Simulation summary

compound; symmetry; system; theory; remark; top optical phonon [cm⁻¹]; observed
Li3LaBi2; P-3m1; -; r2SCAN; without LO-TO splitting; 348; -
beta-InSe; -; +2% [1-100] uniaxial strain, lateral dimensions fixed; r2SCAN+D3(BJ); without LO-TO splitting; 224; unstrained InSe (P63/mmc): highest zone-centre phonon 227 cm⁻¹ (micro-Raman at room temperature)
hexagonal Mn3Pt; P63/mmc, #194; -; HSE06; "doubtful: a missing or small moment may come from starting with too little spin, or none; without LO-TO splitting"; 342; -
In3AlTe6; Cm; -; r2SCAN+D3(BJ); without LO-TO splitting; 380; -
tetragonal Li5PS; P4/mmm, #123; -; vdW-DF-cx; without LO-TO splitting; 484; -
Ga2Se3; I41md; +1.2% biaxial strain in the (001) plane; r2SCAN; without LO-TO splitting; 300; -
orthorhombic Ti3N4; Pnma, #62; -; PET-MAD-S 1.6+D3(BJ) (machine-learned potential); without LO-TO splitting; 817; -
orthorhombic ordered Ge0.5Sn0.5; Pmma, #51; -; PBEsol; without LO-TO splitting; 231; -
tetragonal MnFeZn4; P4/mmm, #123; +1.6% [100] uniaxial strain, lateral dimensions fixed; PBEsol; without LO-TO splitting; 246; -
tetragonal Ti3Zn2Ga; P4/mmm, #123; +1.5% biaxial strain parallel to (001); r2SCAN; without LO-TO splitting; 256; -
orthorhombic IF; Cmcm, #63; -; PET-OMat-S+D3(BJ) (machine-learned potential); "doubtful: it relaxed to a cell whose proportions differ from the given one's by over 8%; without LO-TO splitting"; 415; -
rhombohedral MgAsO3; R-3, #148; -; PBEsol; without LO-TO splitting; 659; -
orthorhombic CdMg4Se4Te; Imm2, #44; -; PET-OMat-S (machine-learned potential); without LO-TO splitting; 307; -
monoclinic K2GeBr4; C2/m, #12; -; rev-vdW-DF2; without LO-TO splitting; 153; -
triclinic Cu2GaAlS3Se; P1, #1; -; r2SCAN; without LO-TO splitting; 432; -
fluorite-type AuIn2; -; +0.75% uniaxial strain parallel to [110]; optB88-vdW; without LO-TO splitting; 117; -